Simulation summary

| compound | space group | case | functional | remark | result | measured |
|---|---|---|---|---|---|---|
| triclinic Li2BiAsF12 | P-1 | - | SevenNet-l3i5 (machine-learned potential) | - | volume 13.9 Å³/atom | - |
| WSSe | P-6m2 | - | PBE+D3(BJ) | - | lattice constant a 3.214 Å; lattice constant c 12.47 Å; density 8.780 g/cm³; mean distance to the nearest neighbour 2.473 Å | - |
| Ta2NbN3 | P-6m2 | - | PW91 | doubtful: it includes the strain energy of another functional's geometry | energy relative to the P63/mmc order 2.461 meV/atom | - |
| beta-quartz SiO2 | - | -2.4% equibiaxial strain in (0001) | non-SCC DFTB (tight binding) | - | energy relative to the unstrained cell 6.441 meV/atom; mean in-plane stress, positive in tension -3.286 GPa | - |
| tetragonal Ba2AlTaO6 | P4/mmm | - | PBE | doubtful | electron effective mass 0.43 m_e | - |
| rhombohedral CoZnO2 | R-3m | input structure in space group C2/m | PBE+U | - | largest spin moment on one atom 2.643 μB | - |
| rhombohedral MgGeN2 | R3m | +0.75% equibiaxial strain in (0001) | PET-OMat-S (machine-learned potential) | without LO-TO splitting | highest zone-center phonon 779 cm-1 | - |
| orthorhombic ZrIrSi2 | Pmn2_1 | - | PET-OMat-S (machine-learned potential) | - | formation energy -0.73 eV/atom | - |
| tetragonal WSi2 | I4/mmm | +1% uniaxial strain along [001] | r2SCAN | - | density of states within about 0.2 eV of the Fermi level 0.072 states/eV per atom | - |
| cubic SrTiO3 | Pm-3m | under uniaxial strain of +3% in the [001] direction, other dimensions fixed | PBE | - | energy relative to the unstrained cell 9.228 meV/atom; uniaxial stress, positive in tension 8.056 GPa | - |
| triclinic H2TeO3 | P1 | - | PBEsol+D3(BJ) | - | calculated smallest direct gap 3.743 eV | - |
| Na2AgBiSb2 | P-4m2 | - | PBE | doubtful | density of states within about 0.2 eV of the Fermi level 0.053 states/eV per atom | - |
| 1T-PtTe2 | - | - | r²SCAN+rVV10 | - | lowest optical phonon at the zone centre (negative if imaginary) 105.3 cm⁻¹ | - |
| Bi3SbSe6 | - | sheet | HSE06+D3(BJ) | doubtful | electron affinity 4.80 eV | - |
| monoclinic InGa5P6 | Cm | +1.5% equibiaxial strain in (001) | GFN1-xTB (tight binding) | - | energy relative to the unstrained cell 3.445 meV/atom; mean in-plane stress, positive in tension 1.591 GPa | - |
| tetragonal Au6InSn | P4/mmm | - | PBEsol | - | formation energy -0.06 eV/atom | - |
| orthorhombic TiV3O8 | Cmmm | - | PW91 | - | calculated band gap 0.00 eV | - |
| Na3As-type Rb3Sb | - | - | r2SCAN | without LO-TO splitting | highest zone-center phonon 93 cm-1 | - |
| orthorhombic In2GaSb2Bi | Imm2 | under uniaxial strain of -4.5% in the [001] direction, other dimensions fixed | PBEsol | doubtful | energy relative to the unstrained cell 13.28 meV/atom | - |
| anatase TiO2 | - | 6 GPa | PBE | - | volume 11.3 Å³/atom | TiO2 (I41/amd) at ambient pressure: volume 11.37 Å³/atom (298 K, diffraction) |
| CaTi2Sn2 | P4/nmm | - | SevenNet-0 (machine-learned potential) | - | volume 25.1 Å³/atom | - |
| KEuPd5Zn5 | Cmm2 | - | PBEsol | - | largest spin moment on one atom 6.509 μB | - |
| hexagonal LiNa2CuTe2 | P-6m2 | - | HSEsol | - | calculated band gap 1.82 eV | - |
| CdPSe3 | R-3 | -2% biaxial strain in the (0001) plane | rev-vdW-DF2 | - | volume 24.3 Å³/atom | - |
| NiAs-type ZrTe | - | - | PBEsol | - | formation energy -0.94 eV/atom | - |
| monoclinic Pd2AuAg | C2/m | 15 GPa | vdW-DF-cx | - | density of states at the Fermi level 0.499 states/eV per atom; mean Fermi velocity 5.914 10⁵ m/s | - |
| trigonal Al3NPAs | P3m1 | - | CHGNet 0.3.0+D3(BJ) (machine-learned potential) | doubtful: it relaxed to a cell whose proportions differ from the given one's by over 8% | volume 16.9 Å³/atom | - |
| orthorhombic Pb2ZrTiO6 | Pmm2 | +3% equibiaxial strain in (001) | HSE06 | doubtful: the cells may differ in a second way, such as a distortion that only some of them made, so their differences needn't come from the stated change | calculated band gap 3.77 eV | - |
| CsScBr2Cl | P4/mmm | - | RPBE | - | volume 33.8 Å³/atom | - |
| defect chalcopyrite CdIn2Te4 | - | - | PBE | - | volume 37.2 Å³/atom | volume 34.10 Å³/atom (diffraction) |
| monoclinic La2Cr2O7 | Cc | - | r2SCAN | - | largest spin moment on one atom 2.200 μB | - |
| TaNbC2 | P4/mmm | +2% biaxial strain in the (110) plane, other dimensions held | optB88-vdW | - | density of states within about 0.2 eV of the Fermi level 0.352 states/eV per atom; mean Fermi velocity 8.301 10⁵ m/s | - |